Computed values

At the DFT (LDA) level, V$_{6}$MoFe (Cmmm, No. 65) shows a density of states within about 0.2 eV of the Fermi level of 1.054 states/eV per atom.
At the MGGAC level, Mo$_{2}$VSe$_{6}$ (C2/m, No. 12) shows a density of states within about 0.2 eV of the Fermi level of 0.274 states/eV per atom, a spin polarisation near the Fermi level of 21.03 % and a largest spin moment on one atom of 1.106 μB.
According to DFT (PBEsol), EuSe2 (Immm) has a density of states within about 0.2 eV of the Fermi level of 1.018 states/eV per atom, a spin polarisation near the Fermi level of 94.40 %, a largest spin moment on one atom of 6.287 μB and an energy relative to the P4/nmm structure of 127.9 meV/atom.
According to DFT (r2SCAN), CoPtPdNi$_{5}$ (P4/mmm, No. 123) (under uniaxial strain of +1% in the [110] direction, other dimensions fixed) has a density of states within about 0.2 eV of the Fermi level of 0.986 states/eV per atom, a spin polarisation near the Fermi level of -68.13 % and a largest spin moment on one atom of 2.089 μB.
At the DFT (LDA) level, La$_{2}$Au$_{6}$Al (P$\bar{3}$m1, No. 164) (remark: doubtful) shows a density of states within about 0.2 eV of the Fermi level of 0.415 states/eV per atom.
At the PBEsol+SOC level, L10 CoPt shows a density of states within about 0.2 eV of the Fermi level of 1.157 states/eV per atom, a largest spin moment on one atom of 1.792 μB and a largest orbital moment on one atom, in size of 0.088 μB. Measurements on it find an ordered moment of 1.7 μB (for Co, on a powder).
According to DFT (PBEsol), Ni$_{2}$Cu$_{4}$Al (R3m, No. 160) (ε$_{biax}$ = -1.6% in the (0001) plane) has a density of states within about 0.2 eV of the Fermi level of 0.623 states/eV per atom, a largest spin moment on one atom of 0.258 μB, an energy relative to the unstrained cell of 6.435 meV/atom and a mean in-plane stress, positive in tension of -5.788 GPa.
According to MS-PBEl, Mg$_{4}$HgTe$_{5}$ (R$\bar{3}$m, No. 166) has a density of states within about 0.2 eV of the Fermi level of 0.213 states/eV per atom.
At the r2SCAN+D3(BJ) level, Au$_{4}$Ag$_{2}$Cd$_{3}$ (C2/m, No. 12) ((010)-plane biaxial strain: -2.4%, cell clamped out of plane) shows a density of states within about 0.2 eV of the Fermi level of 0.279 states/eV per atom, an energy relative to the unstrained cell of 19.88 meV/atom and a mean in-plane stress, positive in tension of -7.827 GPa.
According to TM, RuZrNbN$_{2}$ (R3m, No. 160) has a density of states within about 0.2 eV of the Fermi level of 0.550 states/eV per atom.
At the DFT (PBEsol) level, SrY4Se5 (R-3m) (+1.5% shear strain between [0001] and [1-100]) shows a density of states within about 0.2 eV of the Fermi level of 0.387 states/eV per atom, an energy relative to the unstrained cell of 1.094 meV/atom and a shear stress of 0.966 GPa.
According to AM05, CoRu$_{8}$ (I4/mmm, No. 139) has a density of states within about 0.2 eV of the Fermi level of 1.109 states/eV per atom.
According to DFT (PBEsol), Sn$_{2}$HgSeTe$_{2}$ (I4/mmm, No. 139) has a density of states within about 0.2 eV of the Fermi level of 0.301 states/eV per atom.
According to r2SCAN+D3(BJ), 1T-NbSe2 (P-3m1) (-1.2% uniaxial strain along [11-20]) has a density of states within about 0.2 eV of the Fermi level of 0.572 states/eV per atom, a mean Fermi velocity of 4.749 10⁵ m/s, an energy relative to the unstrained cell of 1.146 meV/atom and a uniaxial stress, positive in tension of -1.487 GPa.
According to SCAN, ScHfN (P$\bar{6}$m2, No. 187) has a density of states within about 0.2 eV of the Fermi level of 0.361 states/eV per atom.
At the r2SCAN+rVV10 level, Ta$_{4}$SiC$_{5}$ (R3m, No. 160) shows a density of states within about 0.2 eV of the Fermi level of 0.502 states/eV per atom.
According to hybrid DFT (HSE06), In$_{2}$CuCrS$_{4}$ (Amm2, No. 38) has a density of states within about 0.2 eV of the Fermi level of 0.050 states/eV per atom, a spin polarisation near the Fermi level of 49.09 % and a largest spin moment on one atom of 4.035 μB.
At the AM05 level, Ni$_{5}$In$_{3}$ (Cmmm, No. 65) shows a density of states within about 0.2 eV of the Fermi level of 0.592 states/eV per atom.
At the SG4 level, Ti$_{3}$Ru$_{2}$Cu (P4/mmm, No. 123) (+2.4% axial strain in the [001] direction) shows a density of states within about 0.2 eV of the Fermi level of 0.692 states/eV per atom, an energy relative to the unstrained cell of 3.963 meV/atom and a uniaxial stress, positive in tension of 3.996 GPa.
According to PBEsol+SOC, NdPd2Sn2 (I4/mmm) (remark: doubtful) has a density of states within about 0.2 eV of the Fermi level of 1.702 states/eV per atom.
At the DFT (r2SCAN) level, Nb4In3 (I4/mmm) (on the lattice of Nb4Al3) shows a density of states within about 0.2 eV of the Fermi level of 0.629 states/eV per atom.
According to vdW-DF-C09, HgZn$_{4}$As$_{3}$ (R$\bar{3}$m, No. 166) (at the lattice parameters of NaZn$_{4}$As$_{3}$) has a density of states within about 0.2 eV of the Fermi level of 0.270 states/eV per atom.
At the LAK level, Ti3In2 (R-3m) (remark: doubtful) shows a density of states within about 0.2 eV of the Fermi level of 0.614 states/eV per atom, a spin polarisation near the Fermi level of -36.86 % and a largest spin moment on one atom of 0.928 μB.
According to DFT (PBEsol), Au$_{7}$Cu (Fmmm, No. 69) has a density of states within about 0.2 eV of the Fermi level of 0.278 states/eV per atom, a shear modulus (Hill average) of 23.82 GPa, a Young's modulus (Hill average) of 68.33 GPa, a Poisson's ratio (Hill average) of 0.434, a longitudinal speed of sound in a polycrystal of 3.349 km/s and a transverse speed of sound in a polycrystal of 1.143 km/s.
According to DFT (PBEsol), Ca$_{2}$Rh$_{3}$Zn (R$\bar{3}$m, No. 166) has a density of states within about 0.2 eV of the Fermi level of 0.897 states/eV per atom.
According to DFT (r2SCAN), Mo$_{2}$S$_{3}$ (P2$_{1}$/m, No. 11) (under uniaxial strain of +1.5% in the [010] direction, other dimensions fixed) has a density of states within about 0.2 eV of the Fermi level of 0.419 states/eV per atom.
According to DFT (PBEsol), NiAg4Al5 (P3m1) (-1% biaxial strain in the (0001) plane) has a density of states within about 0.2 eV of the Fermi level of 0.371 states/eV per atom, an energy relative to the unstrained cell of 1.591 meV/atom and a mean in-plane stress, positive in tension of -1.616 GPa.
According to OFR2, CdAg5Zn2 (I4/mmm) (remark: doubtful) has a density of states within about 0.2 eV of the Fermi level of 0.299 states/eV per atom.
According to MS2, 1T-TiSe$_{2}$ (P$\bar{3}$m1, No. 164) has a density of states within about 0.2 eV of the Fermi level of 0.218 states/eV per atom and a mean Fermi velocity of 3.263 10⁵ m/s.
At the N12 level, HfZrTa$_{2}$N$_{4}$ (R3m, No. 160) shows a density of states within about 0.2 eV of the Fermi level of 0.390 states/eV per atom.
According to TPSS, infinite-layer SrCuO2 (P4/mmm) has a density of states within about 0.2 eV of the Fermi level of 0.180 states/eV per atom and a mean Fermi velocity of 6.728 10⁵ m/s.
According to OFR2, LaTiCu2Ni2 (P-3m1) has a density of states within about 0.2 eV of the Fermi level of 0.685 states/eV per atom.